{"compound": "CaCuP", "space_group": "P63/mmc", "method": "DFT-r2SCAN", "lattice constant a [Å]": 4.011, "lattice constant c [Å]": 7.892, "lab value": "a = 4.055 Å (X-ray diffraction)"}
{"compound": "magnesium aluminum oxide", "space_group": "Imma, #74", "system": "F at the O position (F_O) (next to 2 Al and 2 Mg), 6.25% F substitution", "method": "DFT-PBEsol", "lattice constant a [Å]": 5.740, "lattice constant b [Å]": 5.737, "lattice constant c [Å]": 8.174, "mean distance from the doped site to its 4 nearest neighbours [Å]": 2.116, "change in volume per atom [%]": 2.956}
{"compound": "TaNb2N3", "space_group": "Amm2, #38", "method": "DFT-PBEsol", "lattice constant a [Å]": 2.862, "lattice constant b [Å]": 2.932, "lattice constant c [Å]": 15.23}
{"compound": "lead monoxide", "system": "two-dimensional (2D) nanosheet", "method": "DFT-PBE", "lattice constant a [Å]": 4.050, "height between the outermost atoms [Å]": 2.389}
{"compound": "Ge2Sb2Te5", "space_group": "Cm", "method": "DFT-PBEsol", "lattice constant a [Å]": 13.32, "lattice constant b [Å]": 5.996, "lattice constant c [Å]": 9.415, "density [g/cm³]": 6.380, "mean distance to the nearest neighbour [Å]": 2.845, "β of the conventional cell [°]": 134.7, "lab value": "Ge2Sb2Te5 (trigonal, P-3m1): density = 6.441 g/cm³ (X-ray density)"}
{"compound": "ZrFePdSi2", "space_group": "I-4m2, #119", "system": "Na at the Zr position (Na_Zr), 1 of 5 replaced", "method": "DFT-PBE", "lattice constant a [Å]": 3.889, "lattice constant c [Å]": 9.927, "mean distance from the doped site to its 16 nearest neighbours [Å]": 3.080, "change in volume per atom [%]": 1.116}
{"compound": "TiNbSi4", "space_group": "F222, #22", "method": "DFT-PBEsol", "lattice constant a [Å]": 4.782, "lattice constant b [Å]": 8.254, "lattice constant c [Å]": 8.571, "density [g/cm³]": 4.970, "mean distance to the nearest neighbour [Å]": 2.533, "shortest distance between two atoms [Å]": 2.517}
{"compound": "InGa3O6", "space_group": "Cm, #8", "method": "DFT-PBEsol", "lattice constant a [Å]": 11.46, "lattice constant b [Å]": 3.174, "lattice constant c [Å]": 6.750, "β of the conventional cell [°]": 108.6}
{"compound": "Ni3Au3Sn2", "space_group": "R-3m, #166", "method": "DFT-r2SCAN", "lattice constant a [Å]": 4.316, "lattice constant c [Å]": 24.15}
{"compound": "HfTiNbN3", "space_group": "C2, #5", "method": "DFT-PBEsol", "lattice constant a [Å]": 5.341, "lattice constant b [Å]": 9.332, "lattice constant c [Å]": 3.086}
{"compound": "phosphorus", "system": "substitutional As impurity (As_P) in a sheet, biaxial ε∥ = +0.8%, doping level 1 in 32", "method": "DFT-PBE", "lattice constant a [Å]": 3.326, "lattice constant b [Å]": 4.660, "height between the outermost atoms [Å]": 2.298, "mean distance from the doped site to its 3 nearest neighbours [Å]": 2.378, "change in area per atom [%]": 0.000}
{"compound": "GeSiCSn", "space_group": "R3m, #160", "method": "DFT-PBE", "lattice constant a [Å]": 3.769, "lattice constant c [Å]": 18.56, "density [g/cm³]": 5.050, "mean distance to the nearest neighbour [Å]": 2.111, "shortest distance between two atoms [Å]": 1.897}
{"compound": "NbSSe", "space_group": "P3m1, #156", "method": "PBE+D3(BJ)", "lattice constant a [Å]": 3.370, "lattice constant c [Å]": 5.909, "density [g/cm³]": 5.828, "mean distance to the nearest neighbour [Å]": 2.511, "mean spacing of the layers [Å]": 5.909}
{"compound": "Si3GeSn2", "space_group": "Imm2", "method": "DFT-PBEsol", "lattice constant a [Å]": 4.116, "lattice constant b [Å]": 4.131, "lattice constant c [Å]": 17.56, "density [g/cm³]": 4.385, "mean distance to the nearest neighbour [Å]": 2.497, "shortest distance between two atoms other than H [Å]": 2.415}
{"compound": "Al2NP", "space_group": "P3m1, #156", "system": "O at the N position (O_N), 1 of 9 replaced", "method": "DFT (LDA)", "lattice constant a [Å]": 3.474, "lattice constant c [Å]": 5.680, "mean distance from the doped site to its 4 nearest neighbours [Å]": 2.157, "change in volume per atom [%]": 1.679}
{"compound": "Ta2Nb4CN2", "space_group": "C2", "system": "Pb substituting for Nb (site 1 of 2), 25% Pb", "method": "DFT-PBE", "lattice constant a [Å]": 5.553, "lattice constant b [Å]": 9.519, "lattice constant c [Å]": 5.004, "mean distance from the doped site to its 3 nearest neighbours [Å]": 2.585, "change in volume per atom [%]": 7.107}